DFT results

* Ruddlesden-Popper Ba2SnO4 [#139]: DFT-HSE06 cell volume per atom 16.3 Å³ per atom [experiment: volume = 16.17 Å³/atom (diffraction)]
* rhombohedral ordered Mg0.4Hg0.4Zn0.2S [#160], biaxial ε∥ = -2.25%, (11-20) plane: MACE-MPA-0 (machine-learned potential) cell volume per atom 23.6 Å³ per atom